tetragonal Ag2CaGa2 (space group P4/nmm) / HSE (remark: doubtful: it includes the strain energy of another functional's geometry) / E_form: -0.2 eV/atom
rhombohedral MnPdTe2 (space group R3m), nanosheet, 1 layer / r²SCAN (remark: doubtful: it includes the strain energy of another functional's geometry) / E_form: -0.4 eV/atom
tetragonal Nb5Ru3 (space group P4/mmm) / PET-OMAD-S (machine-learned potential) / E_form: -0.2 eV/atom
tetragonal Al2InIr3 (space group P4/mmm) / HSE (remark: doubtful: it includes the strain energy of another functional's geometry) / E_form: -0.9 eV/atom
monoclinic CdHg2Mg5Se8 (space group Cm) / HSE / E_form: -1.1 eV/atom
Pd12TeSeS2 (space group Imm2) / r²SCAN (remark: doubtful: it relaxed to a cell whose proportions differ from the given one's by over 8%) / E_form: -0.2 eV/atom
orthorhombic C8Si7Sn (space group Pmm2) / optB88-vdW (remark: doubtful: it includes the strain energy of another functional's geometry) / E_form: -0.1 eV/atom
CeNi2Si2 (space group I4/mmm) / r²SCAN (remark: doubtful: it includes the strain energy of another functional's geometry) / E_form: -0.8 eV/atom
orthorhombic CoSnY (space group Pnma) / r²SCAN / E_form: -0.4 eV/atom
monoclinic Cr2Nb5V (space group C2) / HSE / E_form: 0.3 eV/atom
hexagonal SeTeY2 (space group P63/mmc) / optPBE-vdW (remark: doubtful: it includes the strain energy of another functional's geometry) / E_form: -1.6 eV/atom
tetragonal CaCo2Sn2 (space group I4/mmm) / GGA-PBEsol / E_form: -0.2 eV/atom
monoclinic Bi3Pt4SbSe4 (space group Cm) / r²SCAN / E_form: -0.4 eV/atom
monoclinic Mg3SeTe2 (space group Cc) / LAK (remark: doubtful: it includes the strain energy of another functional's geometry) / E_form: -1.1 eV/atom
trigonal Cl6CsInV (space group P312) / r²SCAN (remark: not the ground state) / E_form: -1.7 eV/atom
PdSnSe3 (space group P21/m) / r2SCAN+D3(BJ) / E_form: -0.4 eV/atom
tetragonal As4Mg2SiSn (space group I-4) / GGA-PBEsol / E_form: -0.3 eV/atom
rhombohedral PtSSe (space group R-3m), nanosheet, 1 layer / PET-OMat-S (machine-learned potential) (remark: doubtful: it includes the strain energy of another functional's geometry) / E_form: -0.4 eV/atom
CaZnSO (space group Pmm2) / r2SCAN+rVV10 (remark: doubtful: it includes the strain energy of another functional's geometry) / E_form: -1.8 eV/atom
Mo3Ti2S5Se5 (space group Cm) / r2SCAN+rVV10 / E_form: -1.0 eV/atom
orthorhombic Co2IrNi3Rh2 (space group Fmmm) / r²SCAN / E_form: 0.0 eV/atom
Zr5C4N (space group Immm) / GGA-PBEsol / E_form: -1.2 eV/atom
rhombohedral zinc selenide (space group R3m) / r²SCAN / E_form: -0.8 eV/atom; vs experiment: ZnSe (α, F-43m): formation enthalpy = -164.5 kJ/mol, or -0.8525 eV/atom (298.15 K, vapour pressure)
rhombohedral Al7P4Sb3 (space group R3) / r²SCAN / E_form: -0.5 eV/atom
Zr2NbTe6 (space group C2/m) / r2SCAN+D3(BJ) / E_form: -0.8 eV/atom
Sb4STe5 (space group Cm), sheet, 1 layer / LDA (remark: doubtful: it includes the strain energy of another functional's geometry) / E_form: -0.1 eV/atom
TiCoGe2 (space group P4/nmm) / r2SCAN+rVV10 / E_form: -0.4 eV/atom
orthorhombic Al3Ga2P3Sb2 (space group Imm2) / HSE / E_form: -0.4 eV/atom
orthorhombic CrIr2Rh (space group Ama2) / GGA-PBEsol / E_form: -0.2 eV/atom
rhombohedral Be2Se5Zn3 (space group R3m) / r²SCAN / E_form: -0.8 eV/atom
orthorhombic Mg5Ni4Sr2Zn (space group Cmmm) / r2SCAN-L / E_form: -0.1 eV/atom
tetragonal boron phosphide (space group P42/mnm) / PET-MAD-S 1.6 (machine-learned potential) / E_form: -0.4 eV/atom; vs experiment: BP (F-43m): formation enthalpy = -115 kJ/mol (give or take 0.024, from β-rhombohedral boron and white phosphorus, at 298 K, by fluorine combustion calorimetry)